Computed values

We ran DFT-HSE06 on Ba₂GaTe₅Y (Cmc2₁, No. 36) and found that its calculated least direct gap is 1.08 eV, its calculated band gap with spin-orbit coupling is 0.82 eV and its calculated least direct gap with spin-orbit coupling is 0.82 eV. Experimentally, Ba2GaTe5Y (Cmc21) has a band gap of 1.08 eV (powder, diffuse reflectance).